DFT results

[B3PW91] orthorhombic B6NP5 (Pmm2, No. 25): theoretical VBM–CBM gap = 2.24 eV
[PET-MAD-S 1.6 (machine-learned potential)] trigonal SnSi5C6 (P31m, No. 157): average volume per atom = 11.2 Å³ per atom
[r²SCAN+SOC] La8AgAuAl2 (I4/mmm): average volume per atom = 30.0 Å³ per atom
[SevenNet-0 (machine-learned potential)] rhombohedral Hf2Ti3Ir (R-3m, No. 166): average volume per atom = 18.2 Å³ per atom
[DFT (LDA)] Sn2Si3Ge5 (R3m): GH = 46.24 GPa, polycrystalline Young's modulus (Hill) = 113.6 GPa, single-crystal elastic constant C11 = 132.6 GPa, single-crystal elastic constant C12 = 39.70 GPa, single-crystal elastic constant C13 = 32.69 GPa, single-crystal elastic constant C33 = 153.3 GPa
[r²SCAN+SOC] rhombohedral cesium hexafluoroosmate(V) (R-3, No. 148): magnetic moment = 0.36 Bohr magnetons per atom
[PBEsol+SOC] θ-Ni2Si (P63/mmc): DOS within ~0.2 eV of EF = 0.564 states/eV per atom
[DFT-r2SCAN] orthorhombic sodium thioarsenate (Pmn21, No. 31): formation enthalpy = -0.89 eV atom⁻¹
[MS1] geikielite (MgTiO3) (R-3), -4.5% uniaxial strain along [0001]: average volume per atom = 10.1 Å³ per atom [measured: unstrained MgTiO3 (R-3): volume 10.26 Å³/atom (diffraction)]
[PET-MAD-S 1.6+D3(BJ) (machine-learned potential)] orthorhombic In6PSb5 (C222, No. 21), under +2.25% shear between [100] and [010] (remark: without LO-TO splitting): maximum zone-center phonon frequency (no LO-TO splitting) = 288 cm⁻¹
[PET-MAD-S 1.6 (machine-learned potential)] Mo3Ag2Cu3 (Amm2): lowest optical-branch frequency at the BZ center (negative for an imaginary mode) = 64.78 cm⁻¹
[DFT-r2SCAN] K2CaIBr3 (Cm) (remark: doubtful): electron band mass = 0.85 m_0